Calculated properties

MnFePt$_2$ in I$\bar{4}$m2 by DFT-r2SCAN => lowest optical phonon at the zone centre (negative if imaginary) 119.9 cm⁻¹
Ti3Cu4 in I4/mmm, +0.5% uniaxial strain along [001] by DFT-PBEsol => density of states within about 0.2 eV of the Fermi level 0.534 states/eV per atom, spin polarisation near the Fermi level 2.91 %, largest spin moment on one atom 0.257 μB, energy relative to the unstrained cell 0.177 meV/atom, uniaxial stress, positive in tension 0.733 GPa; vs measured: unstrained Ti3Cu4 (I4/mmm): ordered moment = 0.17 μB (single crystal, for Ti, 5 K, single-crystal neutron diffraction)
Sr2HgI4 in R-3m by rVV10 (remark: doubtful) => electron effective mass 0.80 electron masses
Ag$_2$Cu$_4$AsPS$_8$ in Pm by DFT-r2SCAN => hole mass (harmonic mean over directions) 0.754 m_e, highest zone-centre vibration of the computed cell 479.3 cm⁻¹, energy of mixing from AgCu2PS4 and AgCu2AsS4 in the Pmn21 structure 1.732 meV/atom
Pd$_5$Sn$_7$ in I4mm, under uniaxial strain of -3% in the [100] direction by DFT-r2SCAN => lattice constant c 6.692 Å, density 9.018 g/cm³, mean distance to the nearest neighbour 2.672 Å, shortest distance from Pd to its first shell of neighbours 2.564 Å, longest distance from Pd to its first shell of neighbours 3.202 Å, mean transverse strain 1.143 %
Zn5S4Te in Imm2 by DFT-PBEsol (remark: doubtful) => static dielectric constant 9.9
ZnHfO$_3$ in R3c by DD-RSH-CAM => theoretical band gap 6.77 eV
Y$_3$PdLi$_2$ in P4/mmm by BEEF-vdW => volume 24.1 Å³ per atom
Ge3S2Se in Cmcm by PET-OMAD-S (machine-learned potential) => formation energy -0.26 eV per atom
NbTaRuC in P-6m2 by DFT-HSE06 => volume 13.6 Å³ per atom
BaHOI in P6$_3$mc by DFT-PBEsol => hole mass (harmonic mean over directions) 1.065 m_e, shear modulus (Hill average) 7.86 GPa, Young's modulus (Hill average) 21.58 GPa, elastic constant C11 47.24 GPa, elastic constant C12 23.76 GPa
Co$_2$SnGe$_2$ in P$\bar{3}$m1 by SevenNet-l3i5 (machine-learned potential) => formation energy -0.06 eV per atom
Mg$_2$AsSbO$_6$ in R$\bar{3}$ by DSH => theoretical smallest direct gap 3.877 eV
LiCdPTe$_4$ in I$\bar{4}$ by DFT-r2SCAN => static dielectric constant 10.1
KAgH$_2$F$_4$ in I422 by DFT-PBEsol => lowest optical phonon at the zone centre (negative if imaginary) -65.18 cm⁻¹, mean electronic relative permittivity 2.434, long-wavelength refractive index (mean over directions) 1.560, birefringence (extraordinary less ordinary index) -0.007
RbKNaSb in P6$_3$mc by DFT (LDA) => elastic Debye temperature 183.3 K
B$_7$N$_6$Sb in R3m by DFT-r2SCAN => lowest optical phonon at the zone centre (negative if imaginary) 59.81 cm⁻¹
In$_2$AlSb$_3$ in C222$_1$ by DFT-HSE06 => theoretical band gap 0.90 eV
Sn3Ge2Te10 in P-3m1 by r2SCAN+rVV10 (remark: doubtful: it relaxed to a cell whose proportions differ from the given one's by over 8%) => density of states within about 0.4 eV of the Fermi level 0.490 states/eV per atom
ordered Sc$_{0.5}$Al$_{0.5}$N in P4/mmm, under an applied pressure of 3 GPa by vdW-DF3-opt1 => volume 9.9 Å³ per atom
YHfCu in P4/nmm by DFT-HSE06 => volume 22.6 Å³ per atom
RhAl$_3$S$_6$ in R$\bar{3}$ by DFT-PBEsol => formation energy -0.93 eV per atom
Al$_3$BN$_4$ in P$\bar{4}$3m, biaxial ε$_∥$ = -0.5%, (110) plane by PET-OMat-S (machine-learned potential) => energy relative to the unstrained cell 0.725 meV/atom, mean in-plane stress, positive in tension -2.579 GPa
β-Sn, biaxial ε$_∥$ = +1.6%, (100) plane by MACE-MPA-0 (machine-learned potential) => volume 28.8 Å³ per atom; vs measured: unstrained Sn (I41/amd): volume = 27.06 Å³/atom (298 K, diffraction)
Rh$_2$CuGe in P4/mmm by MS-B86bl (remark: doubtful: it includes the strain energy of another functional's geometry) => formation energy -0.34 eV per atom
NaMgBN$_2$ in I$\bar{4}$m2, under uniaxial strain of -0.75% in the [001] direction by DFT-PBEsol => energy relative to the unstrained cell 0.186 meV/atom, uniaxial stress, positive in tension -0.532 GPa
WPtAg in P4/nmm, biaxial ε$_∥$ = +1.2%, (001) plane by TM => volume 16.0 Å³ per atom
Bi$_2$S$_2$Se in Pnnm by DFT-PBEsol (remark: doubtful) => electron effective mass 0.16 electron masses
Ba$_3$SrSbBr$_5$ in Imm2 by DFT-HSE06 (remark: doubtful: it includes the strain energy of another functional's geometry) => energy of mixing from Sr4SbBr5 and Ba4SbBr5 in the C2/m structure -8.220 meV/atom
ZrCoPtZn in F$\bar{4}$3m, in the unit cell of ZrCoNiZn by DFT-r2SCAN => mean distance to the nearest neighbour 2.606 Å, mean distance from the Pt site to its 8 nearest neighbours 2.606 Å
Au$_2$B in P6$_3$/mmc by SevenNet-0 (machine-learned potential) (remark: doubtful: it relaxed to a cell whose proportions differ from the given one's by over 8%) => bulk modulus 142 GPa
ZrS$_2$ in Fd$\bar{3}$m by DFT-r2SCAN => density 3.601 g/cm³, mean distance to the nearest neighbour 2.572 Å, lattice constant a 10.47 Å, mean distance from the Zr site to its 6 nearest neighbours 2.572 Å; vs measured: ZrS2 (hexagonal, P-3m1): density = 3.82 g/cm³ (theoretical density)